When cubic N in Pa-3 is calculated with rev-vdW-DF2, the cell volume per atom is 20.8 Å³ per atom.
When Ta2Cr3C2N3 in P3m1 (-2.25% biaxial strain in the (0001) plane) is calculated with SCAN+rVV10, the cell volume per atom is 8.9 Å³ per atom.
When triclinic C5H12Cl2N4OZn in P-1 (under 1.5 GPa pressure) is calculated with r2SCAN+D3(BJ) (remark: without LO-TO splitting), the highest optical phonon frequency at Γ is 3565 cm^-1.
When rhombohedral YSc2In2N5 in R3m (under uniaxial strain of +0.5% in the [0001] direction) is calculated with r2SCAN, the theoretical Eg (direct) is 1.521 eV.
When tetragonal HfPtS4 in I41md is calculated with rSCAN (remark: doubtful: it includes the strain energy of another functional's geometry), the formation enthalpy is -0.83 eV atom⁻¹.
When rhombohedral Ta5Si2C7 in R3m is calculated with TM (remark: doubtful: it includes the strain energy of another functional's geometry), the formation enthalpy is 0.68 eV atom⁻¹.
We ran MVS on hexagonal SrHOF in P63mc (+3% [1-100]/[11-20] shear strain) (remark: doubtful) and found that its mh* (harmonic average over directions) is 7.643 m₀.
When Ag4In4Se5S3 in P1 (+1% biaxial strain in the (001) plane) is calculated with GW (G0W0@r2SCAN), the theoretical Eg (direct) is 0.948 eV.
When monoclinic Fe3MnNi8 in C2/m is calculated with MACE-MPA-0 (machine-learned potential), the frequency of the lowest Γ-point optical mode (negative values denote imaginary frequencies) is 124.3 cm^-1.
We ran HSE06 on tetragonal Ba2Cu4Sn3Bi in P-4m2 (+2% equibiaxial strain in (100)) and found that its cell volume per atom is 25.0 Å³ per atom.
We ran PBEsol on orthorhombic Rb4O8ICl3 in Imm2 and found that its mh* (harmonic average over directions) is 1.691 m₀.
When a sheet of NbSe2Cl2 (+2% uniaxial strain in its plane, at right angles to a shortest lattice vector, other dimensions held) is calculated with LDA, the theoretical band gap Eg is 1.08 eV.
When rhombohedral Cd3HgS4 in R-3m is calculated with PBEsol, the cell volume per atom is 19.9 Å³ per atom.
We ran PBEsol on hexagonal YRu2Cu3 in P6/mmm and found that its cell volume per atom is 14.9 Å³ per atom.
When tetragonal FeCuAl in P4/nmm (+−+− spin arrangement) is calculated with SCAN+rVV10 (remark: doubtful), the energy relative to the FM-initialized state is 390.4 meV per Fe atom.
When orthorhombic Ba4YSbO8 in Cmmm is calculated with SevenNet-0 (machine-learned potential), the cell volume per atom is 17.7 Å³ per atom.
When cubic RuZn in Pm-3m is calculated with PBEsol, the density is 10.44 g/cm³, the mean nearest-neighbour (NN) spacing is 2.581 angstrom, the lattice parameter a is 2.981 angstrom and the mean Ru-site bond distance (CN = 12) is 2.714 angstrom.
We ran SOGGA on tetragonal MnGaGe in P4/nmm and found that its magnetic moment is 0.57 Bohr magnetons per atom. In experiments on it, the saturation moment per atom is 0.5533 μB (4.2 K, saturation magnetization).
When tetragonal Ba4In in I4/m is calculated with PBEsol, the C33 is 28.36 GPa, the C44 is 12.08 GPa, the νH is 0.226, the isotropic aggregate VP is 2.245 km s⁻¹, the shear sound speed (polycrystalline) is 1.335 km s⁻¹ and the elastic Debye temperature θD is 120.1 K.
When trigonal Y2Pd6In in P-3m1 is calculated with r2SCAN, the K0 is 122 GPa.
We ran optB88-vdW on orthorhombic LuFeGe2 in Cmcm and found that its density of states within about 0.2 eV of the Fermi energy is 0.812 states/eV per atom.
We ran r2SCAN on tetragonal BaAg2CuF8 in I-4 (under 15 GPa pressure) and found that its density of states within about 0.4 eV of the Fermi energy is 0.248 states/eV per atom, its DOS spin polarization near EF is 20.51 % and its largest on-site spin moment is 0.699 μB.
We ran PBEsol on Mn2CoPt2Pd3 in Amm2 (at 20 GPa) and found that its longest Pd bond length in the first coordination shell is 2.700 angstrom and its volume change is -8.234 %.
When triclinic C24H56BiI9N4 in P-1 is calculated with HISS (remark: doubtful: the cell may not be fully relaxed), the electron band mass is 5.24 m₀.